Computed values

tetragonal Cs2TiBr5I (space group I4mm), under biaxial strain of +0.5% in the (110) plane by r2SCAN+rVV10 → volume 35.0 A^3/atom
cubic CaCd3 (space group Pm-3m), lattice fixed to that of CaIn3 by PBEsol+D3(BJ) → theoretical E_gap 0.00 eV
trigonal HgSe (space group P3221), -1.5% uniaxial strain parallel to [1-100] by r2SCAN meta-GGA → volume 27.6 A^3/atom [experimental value: unstrained HgSe (F-43m): volume 28.15 Å³/atom (diffraction)]
Ge2Sn4Se5Te (space group P3m1), -1.5% biaxial strain in the (11-20) plane by r2SCAN meta-GGA → lowest q = 0 optical phonon frequency ν_opt (minus sign if imaginary) 23.57 cm⁻¹